Calculated properties

formula & symmetry & case & method & remark & result & expt. \\
\hline
bare W(110) & - & Cl atom (in Cl4Mo; bonded to Mo, and to 3 W of the surface; one of 2 alike) of the adsorbed product of the step MoCl5 → MoCl4* + Cl*, coverage 0.88 per nm² & PBEsol ΔSCF on r²SCAN+rVV10 geometries & not checked against measurements; the product may have lower forms & core-level Cl 2p3/2 binding-energy shift (relative to Cl bonded to H in gaseous HCl, after adding the adsorbate-free surface's work function) -2.79 eV & - \\
5-cation-layer α-Ga2O3(0001) slab (corundum, R-3c) in vacuum & - & bare slab, Miller indices for a 5.0 × 5.0 × 13.4 Å cell & r²SCAN+rVV10 & not checked against measurements & mean bond length in cation layer 1 (counted from the surface, mean of both faces) 1.891 Å; mean bond length in cation layer 2 (counted from the surface, mean of both faces) 1.988 Å; mean bond length in cation layer 3 (counted from the surface, mean of both faces) 1.992 Å & - \\
the reaction HCOOH* → HCOO* + H* on Rh(111) precovered with 4.0 C per nm² & - & 1.01 nm² cell & rev-vdW-DF2 & this method missed its lab check on clean surfaces' barriers; any barrier to entering the layer is left out & energy of the transition state relative to the gas-phase reactant -0.12 eV & - \\
t-Hf0.5Zr0.5O2 (space group P42/nmc) with 3.12% Mg on cation sites, 1.56% compensating V_O and 3.12% uncompensated V_O, each per O site & - & zero stress, one Zr16Hf15MgO61 special quasirandom structure (SQS) & HSE06 hybrid DFT & the same calculation in r2SCAN+rVV10 missed its lab check; the tetragonal cell is distorted, and is tetragonal only on average; the cell is held, and may deform if free & mean static permittivity (at fixed strain) 34.8; lowest principal static permittivity (at fixed strain) 19.9; middle principal static permittivity (at fixed strain) 40.0; highest principal static permittivity (at fixed strain) 44.6 & - \\
gaseous WF5(SMe)⁺ & - & doublet, cation of: pentafluoro(methanethiolato)tungsten & ωB97X-D3(BJ) & - & highest Hirshfeld spin population on one F atom 0.01; Hirshfeld spin population on the methanethiolato ligand 0.96 & - \\
fluorite-type nickel disilicide & - & diffusion of Si-site B via Si vacancies, path: the lowest for long-range travel & r2SCAN meta-GGA & not checked against measurements & migration barrier 1.60 eV; migration volume (positive if pressure raises the barrier) -1.5 Å³; slope of the migration barrier with tensile biaxial strain in the (001) plane (minimum over orientations) 8 meV/%; slope of the migration barrier with tensile biaxial strain in the (001) plane (maximum over orientations) 12 meV/%; slope of the migration barrier with tensile strain under uniaxial stress along [100] (minimum over orientations) 1 meV/%; slope of the migration barrier with tensile strain under uniaxial stress along [100] (maximum over orientations) 3 meV/% & - \\
CaRhIn & #62 & lattice parameters b < a < c & r2SCAN meta-GGA & - & lattice constant a 7.295 Å; lattice constant b 4.341 Å; lattice constant c 8.263 Å & a = 7.3, b = 4.331, c = 8.288 Å (cell quoted from ICSD entry 410841, on the paper's own axes) \\
adsorbate-free Ru(0001) & - & S atom (in C2H5S; bonded to C, and to 3 Ru of the surface) of the adsorbed product of the step EtSH → SEt* + H* (EtSH dissociates at a bond to H), adsorption density 0.99 nm⁻² & PBEsol ΔSCF on r²SCAN+rVV10 geometries & its lab check passed, but had no case like this; the product may have lower forms & core-level S 2p3/2 binding energy (from the Fermi level, calibrated to one measured line) 162.91 eV & - \\